ZnSr2Ba (P4/mmm) was studied in MACE-MPA-0 (machine-learned potential), where its ΔH_f equals -0.1 eV/atom. Within r²SCAN, AuCu2SbS4 (I-42m) (-2% uniaxial strain along [001]) (remark: without LO-TO splitting) is found to have a top zone-centre optical mode of 323 1/cm. HfZr2SiC4 (P3m1) (-1.5% biaxial strain in the (11-20) plane) was studied in HSE06, where its calculated energy band gap equals 1.4 eV. Within r²SCAN, AuPdSrSi2 (I-4m2) (-2.4% uniaxial strain along [110]) is found to have a lattice parameter along the a axis of 4.347 Å, a lattice parameter c of 10.04 Å, a mass per unit volume of 7.832 g/cm^3, a mean nearest-neighbour distance of 2.634 Å, a minimum first-shell distance around Pd of 2.531 Å and a longest center-to-vertex distance in the Pd coordination polyhedron of 2.531 Å. Na2InGaH4 (Amm2) was studied in r²SCAN, where its direction-averaged hole mass m_h (harmonic mean) equals 0.246 m_0. Within PET-MAD-S 1.6 (machine-learned potential), BaSeI (Immm) is found to have a bulk modulus B_0 of 18 GPa. Within PET-OMAD-S (machine-learned potential), Al2GaInP4 (Amm2) (+0.5% biaxial strain in the (001) plane) is found to have a ΔE vs. the undeformed cell of 0.352 meV per atom and an average in-plane stress (σ_xx + σ_yy)/2 (tensile > 0) of 0.523 GPa. Within HSE06, Ga2In2YN5 (Imm2) is found to have a ΔH_f of -0.4 eV/atom. TeO2 (P4_2/mbc) was studied in HSE06+D3(BJ), where its calculated smallest direct gap equals 4.775 eV. Experimentally, TeO2 (alpha-TeO2 (paratellurite), P41212) has a smallest direct gap of 3.79 eV (powder, diffuse reflectance spectroscopy). Within PBEsol, Nb2Ta (C2/m) (+1.5% uniaxial strain along [100]) (remark: doubtful: it relaxed to a cell whose proportions differ from the given one's by over 8%) is found to have a minimum optical phonon frequency ω_min at the Γ point (imaginary modes negative) of 151.1 1/cm. SeO2 (C2/c) was studied in HSE06+D3(BJ) (remark: doubtful: it relaxed to a cell whose proportions differ from the given one's by over 8%), where its minimum optical phonon frequency ω_min at the Γ point (imaginary modes negative) equals 122.8 1/cm. Tl3TeBr (C2/m) (on the lattice of Tl3TeCl) was studied in PBEsol0, where its calculated energy band gap equals 1.3 eV. BeCsAs (P6_3/mmc) was studied in WC, where its minimum optical phonon frequency ω_min at the Γ point (imaginary modes negative) equals 41.51 1/cm. D019 AlTi3 was studied in optB88-vdW, where its cell volume per atom equals 16 Å³/atom. As measured, it has a volume of 16.72 Å³/atom (300 K, diffraction). Sb6S3Se2Te4 (Cm) was studied in PET-OMat-S+D3(BJ) (machine-learned potential) (remark: without LO-TO splitting), where its top zone-centre optical mode equals 245 1/cm. Sr2GeSe4 (Ama2) (-1.5% biaxial strain in the (001) plane) was studied in PBEsol, where its cell volume per atom equals 28 Å³/atom. Experimentally, unstrained Sr2GeSe4 (Ama2) has a volume of 28.70 Å³/atom (diffraction). BaSr2Ca3As6 (R32) was studied in SCAN, where its cell volume per atom equals 30 Å³/atom. Within r2SCAN+D3(BJ), RuY (P6_3/mmc) is found to have a calculated energy band gap of 0.0 eV. Within WC, HfPd2 (Fmmm) is found to have a calculated energy band gap of 0.0 eV. InCl (Cmcm) (+1.5% biaxial strain in the (001) plane) was studied in PBEsol (remark: doubtful: two programs disagree under PBEsol), where its ε(0) equals 44. Within LDA+SOC, Ti4BN3 (Pm-3m) is found to have a density of states within about 0.2 eV of the Fermi energy of 0.370 states/eV per atom. Within r²SCAN, Al3PSb2 (Imm2) (+1.5% biaxial strain in the (001) plane) is found to have a longest center-to-vertex distance in the Sb coordination polyhedron of 2.693 Å and a strain along the (001) plane normal of -1.464 %. Au3KRb2Sb2 (R-3m) (at 2 GPa) was studied in r²SCAN, where its calculated smallest direct gap equals 1.398 eV. Within r²SCAN, Zn5CdS4Se2 (P3m1) is found to have a minimum optical phonon frequency ω_min at the Γ point (imaginary modes negative) of 29.63 1/cm, a mean high-frequency relative permittivity of 5.816 and a mean long-wavelength refractive index of 2.412.